First-principles data

compound & symmetry & system & experiment & theory & result \\
\hline
AlPbMn2 & P4/mmm & - & - & HSE06 & calculated energy gap 0.00 eV \\
Y2MgS3 & P-3m1 & - & - & HSE03 & average DOS within approximately ±0.2 eV of the Fermi level 0.240 states/eV per atom; arithmetic mean of the Voigt and Reuss shear moduli 46.86 GPa; Young's modulus (Voigt–Reuss–Hill average) 119.3 GPa; elastic modulus C11 141.1 GPa; elastic modulus C12 49.99 GPa; elastic modulus C13 67.40 GPa \\
chalcopyrite CdGeP2 & - & - & volume 22.15 Å³/atom (diffraction) & CHGNet 0.3.0 (machine-learned potential) & cell volume per atom 23.3 Å^3/atom \\
chalcopyrite ZnGeAs2 & - & [100] axis strained by +2.4%, remaining dimensions unchanged & unstrained ZnGeAs2 (I-42d): band gap 1.16 eV (thermal gap, extrapolated to 0 K, conductivity) & HSE06 & calculated lowest direct band-gap energy E_dir 0.825 eV; strain energy 4.169 meV per atom; uniaxial tensile stress (negative in compression) 2.528 GPa \\